We ran rigid-ion Morse (force field) on alpha-cristobalite SiO2 in P4_12_12 and found that its volume is 13.3 Å3/atom. Experiment gives it a volume of 14.40 Å³/atom (338 K, diffraction).

We ran r2SCAN+D3(BJ) on ordered SnSe1.25S0.75 in Cm and found that its volume is 25.1 Å3/atom.

When CdMg5O6 in C2/m is calculated with DFT (PBE), the volume is 10.3 Å3/atom.

We ran DFT (LDA) on B1 MgSe and found that its volume is 19.6 Å3/atom.

When Pt3SSe2Te3 in P3m1 is calculated with PBE+D3(BJ), the volume is 21.4 Å3/atom.

When Rb2TeBr3Cl3 in Fmm2 is calculated with DFT (LDA), the volume is 29.2 Å3/atom.

We ran MACE-MPA-0 (machine-learned potential) on BN in F-43m and found that its volume is 6.0 Å3/atom. Experiment gives it a volume of 5.91 Å³/atom (diffraction).

When Ga3SeS2 in C2/m is calculated with PBE+D3(BJ), the volume is 22.6 Å3/atom.

When ordered Ba0.5Sr0.5Zr0.5Ti0.5O3 in F-43m is calculated with DFT (r2SCAN), the volume is 13.4 Å3/atom.

We ran DFT (PBE) on SnNi2Sc2 in P4/mbm and found that its volume is 17.2 Å3/atom. In experiments on it, the volume is 17.00 Å³/atom (diffraction).

When ZrHf2C2N in C2/m is calculated with PET-OMat-S (machine-learned potential), the volume is 12.4 Å3/atom.

When griceite (LiF) is calculated with PBE+D3, the volume is 8.1 Å3/atom. When it is measured, the volume is 8.17 Å³/atom (diffraction).

We ran MACE-MPA-0 (machine-learned potential) on AsTe in P6_3/mmc and found that its volume is 25.9 Å3/atom.

When Bi4Ca8SO in Cmmm is calculated with PBEsol+D3(BJ), the volume is 27.0 Å3/atom.

When Al3Cu4AgPt2 in Cm is calculated with DFT (PBE), the volume is 15.1 Å3/atom.

When Cs2CdHgCl6 in Fm-3m is calculated with RPBE, the volume is 31.7 Å3/atom.

When cubic TiBaO3 in Pm-3m is calculated with PW91, the volume is 13.0 Å3/atom. Experimentally, TiBaO3 (Pm-3m) has a volume of 12.86 Å³/atom (diffraction).

We ran DFT (PBEsol) on TiSi4C5 in R3m and found that its volume is 10.8 Å3/atom.

We ran DFT (LDA) on Ga4P3N in P-43m and found that its volume is 17.3 Å3/atom.

When tetragonal HfO2 is calculated with PET-OMat-S (machine-learned potential), the volume is 11.2 Å3/atom. Measurements on HfO2 (P21/c) find a volume of 11.53 Å³/atom (diffraction).

When InSb-I is calculated with DFT (PBEsol), the volume is 34.3 Å3/atom. As measured, it has a volume of 34.12 Å³/atom (diffraction).

We ran DFT (PBE) on ordered ZrGe0.5Si0.5O4 in I-4 and found that its volume is 10.4 Å3/atom.

When Sn3Cd3Ni2PtAg in Pm is calculated with MACE-MPA-0 (machine-learned potential), the volume is 20.0 Å3/atom.

We ran PET-OMat-S (machine-learned potential) on TaSiC2 in R3m and found that its volume is 12.4 Å3/atom.

We ran PET-OMAD-S (machine-learned potential) on NbTaCN in P3m1 and found that its volume is 10.7 Å3/atom.

We ran DFT (LDA) on HfS2 in C2/m and found that its volume is 20.5 Å3/atom.

We ran rigid-ion Morse (force field) on BaZrO3 in Imma and found that its volume is 14.8 Å3/atom. Experimentally, BaZrO3 (Pm-3m) has a volume of 14.73 Å³/atom (diffraction).

We ran DFT (LDA) on GeBiSbTe4 in R3m and found that its volume is 30.7 Å3/atom.

We ran MACE-MPA-0 (machine-learned potential) on ordered Na0.5Li1.5CO3 in C2/m and found that its volume is 12.4 Å3/atom.

We ran PET-OMat-S (machine-learned potential) on reidite (ZrSiO4) in I4_1/a and found that its volume is 10.1 Å3/atom. Experiment gives ZrSiO4 (I41/a) a volume of 10.09 Å³/atom (diffraction).

We ran DFT (PBE) on ordered Hf0.5Zr0.5NbO4 in P422 and found that its volume is 11.2 Å3/atom.

When NiCoWFe in Cmme is calculated with DFT (LDA), the volume is 11.2 Å3/atom.